First-principles data

Task: estimate the PBEsol result for Pb2ZrSnO6 (P4mm).
Answer: direction-averaged hole mass m<sub>h</sub> (harmonic mean) 0.992 mₑ

Q: What does LDA give for cubic BaTiO<sub>3</sub> (Pm-3m) (+5.4% [110]/[001] shear strain)?
A: The calculated min. direct gap is 1.580 eV.
As measured, unstrained BaTiO3 (Pm-3m) has a band gap of 3.41 eV (thermal gap from high-temperature equilibrium conductivity (above 600 C), conductivity minimum vs PO2).

Q: What does PBE give for MgCdZn<sub>2</sub>O<sub>4</sub> (Amm2) ((001) in-plane biaxial strain of -2.4%)?
A: The calculated min. direct gap is 0.708 eV.

Task: estimate the optB88-vdW result for SnPt<sub>2</sub>Te<sub>6</sub> (P-3m1) (remark: doubtful: it includes the strain energy of another functional's geometry).
Answer: E<sub>f</sub> -0.18 eV per atom

Q: What does PBE give for Cs<sub>3</sub>Cl<sub>2</sub>Br (P-6m2)?
A: The modulus of rigidity (Hill average) is 5.03 GPa, the Young's modulus (Voigt–Reuss–Hill average) is 13.14 GPa, the elastic stiffness constant C<sub>11</sub> is 15.95 GPa, the elastic stiffness constant C<sub>12</sub> is 8.80 GPa and the elastic stiffness constant C<sub>13</sub> is 7.20 GPa.

Task: estimate the WC result for NaCuGaS3 (Imm2).
Answer: density of states N(E) averaged over approximately E<sub>F</sub> ± 0.2 eV 0.439 states/eV per atom

Task: estimate the TPSS result for Pt<sub>2</sub>Ge (P6<sub>3</sub>/mmc).
Answer: density of states N(E) averaged over approximately E<sub>F</sub> ± 0.2 eV 0.533 states/eV per atom

Task: estimate the PBEsol result for Sc<sub>2</sub>In<sub>3</sub>AlN<sub>6</sub> (Pm) (-1% [100] uniaxial strain).
Answer: conduction-band effective mass 0.46 mₑ

Q: What does PBE+D3(BJ) give for In<sub>2</sub>PAs (P-4m2) (remark: doubtful: the gap is so narrow that the bands may be crossed or inverted)?
A: The calculated min. direct gap is 0.086 eV.

Task: estimate the r2SCAN result for CaNiVO4 (Pmmn).
Answer: net magnetic moment μ 0.43 μ_B/atom

Q: What does PBEsol give for LiAgSe (P2<sub>1</sub>) ((001) in-plane biaxial strain of +1.5%)?
A: The a is 4.167 angstrom, the lattice parameter b is 7.984 angstrom, the lattice parameter c is 6.651 angstrom, the calculated density is 5.819 g cm⁻³, the avg. NN distance r<sub>NN</sub> is 2.641 angstrom and the minimum first-shell coordination distance d<sub>min</sub> of Li is 2.611 angstrom.

Q: What does PBEsol give for SiGe9 (Imm2)?
A: The average volume per atom is 23.1 Å3/atom.

Task: estimate the r2SCAN+rVV10 result for CdSn<sub>5</sub>S<sub>6</sub> (Pm) ((010) in-plane biaxial strain of +1.5%).
Answer: conduction-band effective mass 0.34 mₑ

Q: What does PBE+U give for Na<sub>2</sub>Mn<sub>3</sub>SbO<sub>8</sub> (P31c)?
A: The E<sub>f</sub> is -2.00 eV per atom.

Q: What does PBEsol give for Ag<sub>6</sub>ZnSn (Pmm2) ((100) in-plane biaxial strain of -2.4%)?
A: The a is 4.773 angstrom, the lattice parameter b is 5.688 angstrom, the lattice parameter c is 4.891 angstrom, the calculated density is 10.39 g cm⁻³, the avg. NN distance r<sub>NN</sub> is 2.787 angstrom and the minimum first-shell coordination distance d<sub>min</sub> of Ag is 2.762 angstrom.

Task: estimate the PBEsol result for TaNbN<sub>2</sub> (P-6m2) (uniaxial ε_[11-20] = +4.5%, ε<sub>⊥</sub> = 0).
Answer: density of states N(E) averaged over approximately E<sub>F</sub> ± 0.2 eV 0.076 states/eV per atom, strain energy per atom 38.74 meV atom⁻¹ and applied uniaxial stress (σ > 0 for tension) 24.78 GPa

Q: What does PBE0@PBE give for demicheleite-(I) (BiSI)?
A: The calculated min. direct gap is 3.122 eV.
As measured, it has a smallest direct gap of 1.63 eV (room-temperature photoluminescence peak).

Q: What does PBE give for a two-dimensional crystal of CdSiSeTe<sub>2</sub> (+1% in-plane uniaxial strain perpendicular to the shortest lattice vector, other dimensions fixed) (remark: doubtful)?
A: The WF is 4.71 eV.

Q: What does WC give for a sheet of HfZrSn2S8?
A: The ionization potential is 6.63 eV.

Q: What does PBE give for AlInGa2O6 (P-3m1) (+1.5% biaxial strain in the (10-10) plane, other dimensions held)?
A: The conduction-band effective mass is 0.22 mₑ.

Q: What does PBEsol give for FeCoB<sub>2</sub> (P2<sub>1</sub>/m)?
A: The average volume per atom is 7.7 Å3/atom.

Task: estimate the PBE result for Ca<sub>2</sub>TiTaO<sub>6</sub> (I4/m).
Answer: E<sub>f</sub> -3.05 eV per atom

Q: What does PBE give for HfSiO4 (C2/m)?
A: The average of the 6 shortest interatomic distances from the Si site is 1.824 angstrom.

Task: estimate the PBEsol result for CaAuAs (P6<sub>3</sub>/mmc) ((10-10) in-plane biaxial strain of +1%).
Answer: average volume per atom 22.1 Å3/atom

Q: What does PET-OMat-S (machine-learned potential) give for Pt<sub>3</sub>PdGeSi<sub>3</sub> (Pm)?
A: The E<sub>f</sub> is -0.59 eV per atom.

Task: estimate the PET-OMAD-S (machine-learned potential) result for In<sub>3</sub>Ga<sub>2</sub>AlAs<sub>6</sub> (Cm).
Answer: modulus of rigidity (Hill average) 28.99 GPa and Young's modulus (Voigt–Reuss–Hill average) 74.58 GPa

Task: estimate the r2SCAN result for L12 TaIr3 (Pm-3m) (+1.5% biaxial strain in the (001) plane).
Answer: lowest Γ-point phonon frequency excluding acoustic modes (imaginary reported as negative) 112.0 1/cm

Task: estimate the PBE result for a two-dimensional crystal of GeTe.
Answer: mean 2D Young's modulus 37.50 N/m

Task: estimate the GFN1-xTB (tight binding) result for wurtzite InP (+3% [0001] uniaxial strain) (remark: without LO-TO splitting).
Answer: highest Γ-point phonon frequency 330 1/cm
In the lab, unstrained InP (zincblende, F-43m) shows a highest zone-centre phonon of 308.2 cm⁻¹ (4.2 K, quoted from earlier work).

Task: estimate the PBEsol result for a two-dimensional crystal of GaS (+1.6% uniaxial strain along the shortest lattice vector, other dimensions fixed).
Answer: electron affinity χ 3.85 eV

Q: What does TPSS give for GeSc<sub>2</sub>SeTe<sub>3</sub> (Imm2) (uniaxial ε_[001] = +1.5%, ε<sub>⊥</sub> = 0)?
A: The calculated E<sub>g</sub> is 0.20 eV.

Task: estimate the PET-OMat-S (machine-learned potential) result for Ni2AgSn (Fm-3m).
Answer: modulus of rigidity (Hill average) 26.83 GPa, Young's modulus (Voigt–Reuss–Hill average) 75.44 GPa, elastic stiffness constant C<sub>11</sub> 139.2 GPa, elastic stiffness constant C<sub>12</sub> 130.5 GPa and elastic stiffness constant C<sub>44</sub> 70.00 GPa